Simulation summary

According to DFT (PBE), NaCl-type ThN has a cell volume per atom of 17.3 Å^3/atom. In experiments on it, the volume is 17.01 Å³/atom (diffraction). At the DFT (r2SCAN) level, Ni$_2$Ga$_2$Ge in P$\bar{3}$m1 shows a bulk modulus B$_0$ of 138 GPa. According to DFT (PBE), CsTi$_2$SeS$_3$ in R$\bar{3}$m has a magnetization M of 0.00 Bohr magnetons per atom. According to PBEsol, bulk Si + 3 H (config. 727762) has an energy relative to the starting structure of 0.04 eV. At the DFT (PBE) level, ZrNbN$_2$ in R$\bar{3}$m shows a cell volume per atom of 11.4 Å^3/atom. According to DFT (r2SCAN), Li$_2$BaCaH$_6$ in Fm$\bar{3}$m has a cell volume per atom of 11.2 Å^3/atom. At the DFT (r2SCAN) level, La$_3$CuBeS$_6$ in P6$_3$ shows a magnetization M of 0.00 Bohr magnetons per atom. At the DFT (r2SCAN) level, ZrCu$_2$As$_2$ in P$\bar{3}$m1 shows a calculated energy band gap of 0.00 eV. At the r2SCAN+rVV10 level, a (100)-oriented surface of tetragonal GeK₂S₄Zn in I4̄ shows a CBM depth below vacuum (semi-local functional) of 3.05 eV and an ionisation energy I at the semilocal level of 6.04 eV. At the DFT (r2SCAN) level, Cs$_2$InAlO$_4$ in I$\bar{4}$ shows a magnetization M of 0.00 Bohr magnetons per atom. At the r2SCAN+rVV10 level, Bi$_2$NF$_3$ in C2 (no spin) shows a volumetric mass density of 8.45 g/cm³ and an atomisation energy per atom of 3.63 eV per atom. According to DFT (r2SCAN), CsKMg$_2$F$_6$ in P4/mmm has a calculated energy band gap of 8.17 eV.